First-principles data

We ran r²SCAN on Fr4Sr3F10 in I4/mmm and found that its V/N is 23 Å³ per atom.

When K4Ni(N3)6·2H2O in P-1 is calculated with r²SCAN, the V/N is 13 Å³ per atom. As measured, K4Ni(N3)6·2H2O (P-1) has a volume of 13.71 Å³/atom (diffraction).

When cubic MgRbCs$_2$F$_6$ in Fm$\bar{3}$m is calculated with r²SCAN, the V/N is 20 Å³ per atom.

We ran r²SCAN on hexagonal Mg$_6$YCa$_2$ in P6/mmm and found that its V/N is 28 Å³ per atom.

When orthorhombic ZrCe$_2$GeN$_5$ in Cmc2$_1$ is calculated with r²SCAN, the V/N is 13 Å³ per atom.

When orthorhombic CrCs$_2$S$_3$ in Cmce is calculated with r2SCAN+rVV10, the V/N is 33 Å³ per atom.

When Rb2Hg2PtBr8 in C2/m is calculated with r2SCAN+rVV10, the V/N is 31 Å³ per atom.

We ran r2SCAN+U on monoclinic BaCoP$_2$O$_8$ in C2/m and found that its V/N is 13 Å³ per atom.

We ran r²SCAN on tetragonal Ni$_2$FeW in I$\bar{4}$m2 and found that its V/N is 12 Å³ per atom.

When hexagonal AlAuSc$_4$C$_2$ in P$\bar{6}$m2 is calculated with r²SCAN, the V/N is 17 Å³ per atom.

We ran r2SCAN+rVV10 on orthorhombic K$_3$RbS$_2$ in Pmc2$_1$ and found that its V/N is 31 Å³ per atom.

We ran r2SCAN+rVV10 on LiGaThCl6 in P-31c and found that its V/N is 28 Å³ per atom.